ordered Ba0.5Sr0.5TiO3 (Pmm2) by GGA-PBEsol → calculated smallest direct gap 2.172 eV; vs lab value: Ba0.5Sr0.5TiO3 (alloy, Pm-3m): smallest direct gap 3.96 eV (film, optical transmittance)
beta-quartz GeO2 (P6222), at 6 GPa by r2SCANh → calculated smallest direct gap 4.988 eV; vs lab value: GeO2 (rutile, P42/mnm) at ambient pressure: optical gap 5.35 eV (direct-allowed transition)
gamma-P3N5 (Imm2), +2.4% biaxial strain in the (001) plane, other dimensions held by PBE0@PBE → calculated smallest direct gap 4.905 eV
SnSSe (Imma) by GGA-PBE → calculated smallest direct gap 0.415 eV
ordered Sn0.25Ge0.25Si0.5O2 (P2/m) by HSE06@PBE → calculated smallest direct gap 4.014 eV
Sc2InN3 (P-3m1) by PW91 → calculated smallest direct gap 2.168 eV
Bi2SSeTe, atomically thin sheet by PBE+SOC → calculated smallest direct gap 0.377 eV
alpha-ruthenium tetraphosphide (P2_1/c) by HSE06 hybrid DFT → calculated smallest direct gap 1.667 eV; vs lab value: band gap 0.38 eV (r, CdP4 type, powder, 300 to 500 K, thermal gap, twice the resistivity activation energy, resistivity vs temperature)
Hf2Pt2Se3S5, sheet, +0.75% biaxial strain in its plane by HSE06@PBE → calculated smallest direct gap 2.047 eV
cadmium hafnate (C2/m) by r2SCAN meta-GGA → calculated smallest direct gap 3.448 eV
ordered GaTe0.25Se0.75 (P3m1) by GW (G₀W₀@PBE) → calculated smallest direct gap 1.264 eV
Cd4SSe2Te (P3m1), -1% biaxial strain in the (0001) plane by HSE06 hybrid DFT → calculated smallest direct gap 0.583 eV
ordered Mg0.5Zn0.5O (P3m1), +1% biaxial strain parallel to (0001), zero out-of-plane strain by HSE06@PBE → calculated smallest direct gap 3.246 eV; vs lab value: Mg0.5Zn0.5O (alloy, P63mc): band gap 4.5 eV (film)
ordered CuIn0.75Ga0.25O2 (P2/m), 6 GPa by GGA-PBEsol → calculated smallest direct gap 0.577 eV
ordered In0.5Ga0.5S0.5Se0.5 (P-6m2), +2% (0001) biaxial strain by HSE06@PBE → calculated smallest direct gap 0.876 eV
ordered W0.5Mo0.5O2 (P-3m1) by r2SCAN+rVV10 → calculated smallest direct gap 1.415 eV
NaNbSeS (P-6m2), -2.25% uniaxial strain along [0001], other dimensions held by PBE+rVV10L → calculated smallest direct gap 0.910 eV
Y2TaNbO8 (C2), +1.5% uniaxial strain along [001], other dimensions held by GGA-PBEsol → calculated smallest direct gap 3.895 eV
ordered InGa0.5Al0.5Se3 (R3) by r2SCAN meta-GGA → calculated smallest direct gap 0.340 eV
CsBC7 (Amm2) by TPSS → calculated smallest direct gap 0.490 eV
ordered In0.5Ga1.5O3 (R3), +1.2% axial strain in the [0001] direction by HSE06@PBE → calculated smallest direct gap 3.472 eV; vs lab value: In0.5Ga1.5O3 (alloy, monoclinic beta-Ga2O3 type (dominant), C2/m): band gap 4.55 eV (film)
AlB3N2As2 (Pmm2), 4 GPa by r2SCAN meta-GGA → calculated smallest direct gap 0.771 eV
In2TeSe (Cm), -2.4% uniaxial strain along [100] by r2SCAN meta-GGA → calculated smallest direct gap 0.723 eV
strontium lanthanum gallate (I4mm), +0.75% (110) biaxial strain by HSE06@PBE → calculated smallest direct gap 5.416 eV
2H-gallium(II) sulfide by HSE06@PBE → calculated smallest direct gap 2.548 eV; vs lab value: smallest direct gap 2.79 eV (powder, diffuse reflectance)
Pb2ZrTiO6 (Pmm2), +1.5% biaxial strain in the (010) plane, other dimensions held by r2SCAN meta-GGA → calculated smallest direct gap 2.689 eV
ordered CdSn0.5Ge0.5O3 (R3), +0.8% (0001) biaxial strain by DFT-LDA → calculated smallest direct gap 0.925 eV
B4P2AsSb (Pmm2), -1% axial strain in the [001] direction by PBEsol0 → calculated smallest direct gap 2.099 eV
PbAl2HfO6 (Imm2), -3% (010) biaxial strain by SCAN → calculated smallest direct gap 3.967 eV
CdZnV2O7 (C2) by r2SCANh → calculated smallest direct gap 3.698 eV
ordered GeS0.25Se0.5Te0.25 (Pm) by GW (G₀W₀@PBE) → calculated smallest direct gap 1.083 eV
ordered In0.5Ga0.5Se (I4/mcm), +2.4% axial strain in the [100] direction by GGA-PBE → calculated smallest direct gap 0.473 eV